Simulation summary

We ran PET-OMat-S (machine-learned potential) on Ba3Mn2S6 (barium manganese sulfide) (I4/mmm, tetragonal) (remark: without LO-TO splitting) and found that its top optical phonon is 330 cm-1. When intermetallic WRh4 (I4/m, tetragonal) is calculated with r2SCAN meta-GGA (remark: without LO-TO splitting), the top optical phonon is 224 cm-1. When SnSi5 (tin silicide) (I-4m2, tetragonal) is calculated with PET-OMAD-S (machine-learned potential) (remark: without LO-TO splitting), the top optical phonon is 472 cm-1. When Sn7C (tin carbide) (Pm, monoclinic) (+5.4% shear strain between [001] and [010]) is calculated with SevenNet-l3i5 (machine-learned potential) (remark: without LO-TO splitting), the top optical phonon is 390 cm-1. When BNbO4 (F-43m, cubic) is calculated with DFT (PBEsol) (remark: without LO-TO splitting), the top optical phonon is 1116 cm-1. We ran HSE06 hybrid DFT on intermetallic FeIr2Rh (I-4m2, tetragonal) (at 4 GPa) (remark: without LO-TO splitting) and found that its top optical phonon is 228 cm-1. When Zn3S2Te (I-4m2) (-0.5% uniaxial strain along [001]) is calculated with DFT (PBEsol) (remark: without LO-TO splitting), the top optical phonon is 303 cm-1. When MgAg2GeTe4 (I-42m, tetragonal) is calculated with PET-OMAD-S (machine-learned potential) (remark: without LO-TO splitting), the top optical phonon is 247 cm-1. When ordered Cs0.2K0.8H (C2/m, monoclinic) (-1.5% biaxial strain in the (001) plane, other dimensions held) is calculated with DFT (PBEsol) (remark: without LO-TO splitting), the top optical phonon is 766 cm-1. When Mg2ZrCu4Ge (P4/mmm) is calculated with HSE06 hybrid DFT (remark: without LO-TO splitting), the top optical phonon is 303 cm-1. We ran HSE06 hybrid DFT on intermetallic WCo2 (Cmcm, orthorhombic) (remark: without LO-TO splitting) and found that its top optical phonon is 283 cm-1. We ran HSE06 hybrid DFT on BaSn2Ge2 (barium tin germanide) (I4/mmm, tetragonal) (remark: without LO-TO splitting) and found that its top optical phonon is 144 cm-1. We ran DFT (PBEsol) on Ag4SiGeS6 (Cm, monoclinic) (remark: without LO-TO splitting) and found that its top optical phonon is 549 cm-1. We ran PET-OMat-S (machine-learned potential) on Ag2SnS2Se (Cmc2_1, orthorhombic) (remark: without LO-TO splitting) and found that its top optical phonon is 331 cm-1. We ran DFT (PBEsol) on BaTiMnP2O (Pmmm, orthorhombic) (on the lattice of BaTiMnAs2O) (remark: without LO-TO splitting) and found that its top optical phonon is 487 cm-1. When intermetallic TiAg (Pmma, orthorhombic) (-2.4% biaxial strain in the (010) plane) is calculated with EAM (force field) (remark: without LO-TO splitting), the top optical phonon is 265 cm-1. When zinc molybdate (P2_1/c, monoclinic) is calculated with DFT (PBEsol) (remark: without LO-TO splitting), the top optical phonon is 997 cm-1. In experiments on ZnMoO4 (P2/c), the highest zone-centre phonon is 878 cm⁻¹ (powder, FT-Raman). We ran SevenNet-l3i5 (machine-learned potential) on CrPb2 (P6222) (remark: not the ground state; without LO-TO splitting) and found that its top optical phonon is 111 cm-1. When intermetallic Ta2NbAu (P4/mmm, tetragonal) is calculated with DFT (PBEsol) (remark: without LO-TO splitting), the top optical phonon is 231 cm-1. We ran rVV10 on ordered CrS1.5Se0.5 (P3m1, trigonal) (at 4 GPa) (remark: without LO-TO splitting) and found that its top optical phonon is 485 cm-1. We ran DFT (PBEsol) on Sr2LaFeO6 (strontium lanthanum iron oxide) (Fm-3m, cubic) (remark: not the ground state; without LO-TO splitting) and found that its top optical phonon is 758 cm-1. When Cd2MgSTe2 (I-4m2, tetragonal) is calculated with PET-OMAD-S+D3(BJ) (machine-learned potential) (remark: without LO-TO splitting), the top optical phonon is 293 cm-1. We ran rev-vdW-DF2 on intermetallic W4Rh (I4/m, tetragonal) (remark: without LO-TO splitting) and found that its top optical phonon is 192 cm-1. We ran DFT (PBEsol) on ordered Hf0.5Zr0.5O2 (Cmmm, orthorhombic) (+1% biaxial strain in the (100) plane) (remark: without LO-TO splitting) and found that its top optical phonon is 765 cm-1. When In5GaP5As (P3m1, trigonal) is calculated with MACE-MPA-0 (machine-learned potential) (remark: without LO-TO splitting), the top optical phonon is 334 cm-1. We ran HISS on Ti3Te2Se (R32) (remark: without LO-TO splitting) and found that its top optical phonon is 304 cm-1. When tin dioxide (Pbca, orthorhombic) (+0.5% biaxial strain in the (001) plane) is calculated with rigid-ion Morse (force field) (remark: doubtful: this method may have relaxed the cell to another structure than the given one; without LO-TO splitting), the top optical phonon is 814 cm-1. Experimentally, unstrained SnO2 (rutile, P42/mnm) has a highest zone-centre phonon of 779.5 cm⁻¹ (powder, 80 K, Raman spectroscopy). We ran r2SCAN meta-GGA on B4P2AsSb (Amm2, orthorhombic) (at 7.5 GPa) (remark: without LO-TO splitting) and found that its top optical phonon is 797 cm-1. When intermetallic WPd3In2 (P4/mmm, tetragonal) is calculated with HSE06 hybrid DFT (remark: without LO-TO splitting), the top optical phonon is 178 cm-1. We ran DFT (PBEsol) on Pb2MgSnSe4 (lead magnesium tin selenide) (P2/m, monoclinic) (+1.5% uniaxial strain along [010]) (remark: without LO-TO splitting) and found that its top optical phonon is 179 cm-1. When BaFe2PAs (I4mm, tetragonal) (-0.75% uniaxial strain along [100]) is calculated with PET-OMat-S (machine-learned potential) (remark: without LO-TO splitting), the top optical phonon is 400 cm-1. When AgHfVO5 (silver hafnium vanadium oxide) (C2/c, monoclinic) is calculated with HISS (remark: without LO-TO splitting), the top optical phonon is 977 cm-1.